Calculations on ZrGeO4 [R-3m] with rigid-ion Morse (force field) (remark: without LO-TO splitting) yield a highest-frequency Γ mode without LO–TO splitting of 742 cm^-1. In the lab, ZrGeO4 (I41/a) shows a highest zone-centre phonon of 802 cm⁻¹ (powder, Raman spectroscopy).
With PBEsol+D3(BJ), we obtain for Al5As4P [I-4] (remark: doubtful) a CBM effective mass of 0.36 mₑ.
Calculations on Mn6FeGaO2 [Fm-3m] with LDA (VWN) yield a calculated E$_g$ of 0.00 eV.
Calculations on Sr8NbRuO12 [R-3] with MACE-MPA-0 (machine-learned potential) yield an isotropic shear modulus μ (Hill approximation) of 44.39 GPa, a Young's modulus (Voigt–Reuss–Hill average) of 114.8 GPa, a second-order elastic constant C$_{11}$ of 141.6 GPa, a second-order elastic constant C$_{12}$ of 66.41 GPa, a second-order elastic constant C$_{13}$ of 54.09 GPa and a second-order elastic constant C$_{33}$ of 206.7 GPa.